First-principles data

Task: estimate the r2SCAN result for Al2Te3 in Cmc21.
Answer: bulk modulus 24 GPa

When Ga2S3 (Cc) is measured, the bulk modulus is 47 GPa (powder, high-pressure X-ray diffraction).
Task: estimate the r2SCAN result for monoclinic Ga2S3 in Cc.
Answer: bulk modulus 39 GPa